Crystal  Space group  Theory  Calculated band gap Eg [eV]  lab value
BiLaLu2O6  Pmc21, orthorhombic  HSE06  4.43  -
Li2Mg3Te4  P-3m1, trigonal  HSEsol  1.88  -
LiY2TeBr5  P1  HSE06  2.88  -
NiSnY  P-62m, hexagonal  r2SCAN  0.00  -
iron tetrapolyvanadate  P2/m, monoclinic  r²SCAN+U  2.80  -
AlTaO4  F-43m  r2SCAN  5.53  -
BaRaS4Si  Pnma, orthorhombic  DD-RSH-CAM with spin-orbit coupling  5.04  -
Cs2Hg3Li2S5  Cm, monoclinic  HSE06  1.84  -
CuSbF7  Imma  PBE  0.39  -
Al2BaSi2  Cmcm, orthorhombic  r2SCAN  0.00  -
BaBeSi2O6  P21  r2SCAN  5.91  -
CdF5Rb3  P4/mmm, tetragonal  r2SCAN  4.57  -
lanthanum diselenide  P21/c, monoclinic  HSE06+D3  0.52  LaSe2 (P21/c): band gap = 1.06 eV (film, optical transmission)
Al6CrGeO11(OH)3  P1  r²SCAN+U  3.97  -
Hf2WCoB4  Immm  PBE  0.00  -
GaNi3Ti2  P-3m1, trigonal  r2SCAN  0.00  -